Formula	Space group	Case	Functional	Remark	Highest optical phonon frequency at Γ [cm-1]	experiment
Na4UO5	I4/m	+0.75% uniaxial strain along [001]	r²SCAN	without LO-TO splitting	677	-
trigonal Sr$_2$SH$_2$	No. 164	-	SG4	without LO-TO splitting	857	-
trigonal BiInAg$_3$Ni	No. 156	-	PET-OMat-S (machine-learned potential)	without LO-TO splitting	153	-
cubic KSbN$_2$	No. 227	-	PET-OMAD-S (machine-learned potential)	without LO-TO splitting	1027	-
trigonal Zn$_2$Li$_2$Sr$_3$Sb$_4$	No. 164	-	PBEsol	without LO-TO splitting	408	-
tetragonal PdPtCo$_2$	No. 129	-	EAM (force field)	without LO-TO splitting	276	-
hexagonal AuBa$_2$LiAs$_2$	No. 187	-	N12	without LO-TO splitting	335	-
rhombohedral Cu$_3$S$_2$Se	No. 160	-	PET-OMat-S (machine-learned potential)	without LO-TO splitting	311	-
CaLa2Ag6	P6/mmm	-	PBEsol	without LO-TO splitting	167	-
orthorhombic CdZn$_2$O$_3$	No. 36	-	PBEsol	without LO-TO splitting	522	-
rhombohedral Mn$_2$CdMgTe$_4$	No. 160	-	PBEsol	not the ground state; without LO-TO splitting	264	-
Co2Ni2GeSi	P4mm	-	MACE-MPA-0 (machine-learned potential)	without LO-TO splitting	387	-
trigonal Sn$_2$Pb$_4$Se$_5$Te	No. 156	-	PBEsol	without LO-TO splitting	152	-
hexagonal Fe$_3$ScB$_2$	No. 191	-	r²SCAN	doubtful; without LO-TO splitting	667	-
tetragonal FeNa$_3$O$_4$	No. 139	-	MACE-MPA-0 (machine-learned potential)	not the ground state; without LO-TO splitting	590	-
orthorhombic Ag$_5$Ti	No. 65	-	SevenNet-l3i5 (machine-learned potential)	without LO-TO splitting	168	-
tetragonal Nb$_2$TiCaO$_8$	No. 119	-	MACE-MPA-0 (machine-learned potential)	without LO-TO splitting	897	-
Pb4Zn2Se3Te3	C2/m	-	SevenNet-0 (machine-learned potential)	without LO-TO splitting	140	-
SnGeSi4	Cm	-	PET-OMAD-S (machine-learned potential)	without LO-TO splitting	488	-
monoclinic C$_4$H$_{16}$Cl$_4$FeN$_2$	No. 14	-	rVV10	without LO-TO splitting	3252	-
monoclinic BiZrBa$_2$O$_6$	No. 14	-	SevenNet-l3i5 (machine-learned potential)	doubtful; without LO-TO splitting	670	-
monoclinic Zn$_3$BeS$_3$Se	No. 8	-	PBEsol	without LO-TO splitting	522	-
monoclinic ordered Ge$_{0.75}$Si$_{0.25}$	No. 11	+1% (001) biaxial strain	GFN1-xTB (tight binding)	without LO-TO splitting	411	-
AlWN3	Pmc21	-	PET-MAD-S 1.6 (machine-learned potential)	without LO-TO splitting	933	-
rock-salt InN	-	-2.4% (001) biaxial strain	WC	without LO-TO splitting	361	InN (F-43m): highest zone-centre phonon 457 cm⁻¹ (film, Raman scattering)
orthorhombic Al$_3$Ni	No. 47	+0.8% (001) biaxial strain	r²SCAN	without LO-TO splitting	410	-
orthorhombic SnCoCuAu	No. 40	-	PET-OMat-S (machine-learned potential)	without LO-TO splitting	202	-
trigonal In$_3$Au$_3$Ni$_3$Pd	No. 156	-	PET-OMat-S (machine-learned potential)	without LO-TO splitting	216	-
orthorhombic TiSSe	No. 24	-1% strain applied along the [010] axis	PBEsol	without LO-TO splitting	419	-
monoclinic C$_3$H$_9$ISn	No. 11	pressure: 4.5 GPa	r2SCAN+D3(BJ)	doubtful: the cells may differ in a second way, such as a distortion that only some of them made, so their differences needn't come from the stated change; without LO-TO splitting	3219	-
rhombohedral Hf$_2$Se$_3$	No. 148	-	PET-MAD-S 1.6 (machine-learned potential)	without LO-TO splitting	231	-
orthorhombic ordered Al$_{0.5}$Ga$_{0.5}$	No. 63	-	SG4	without LO-TO splitting	282	-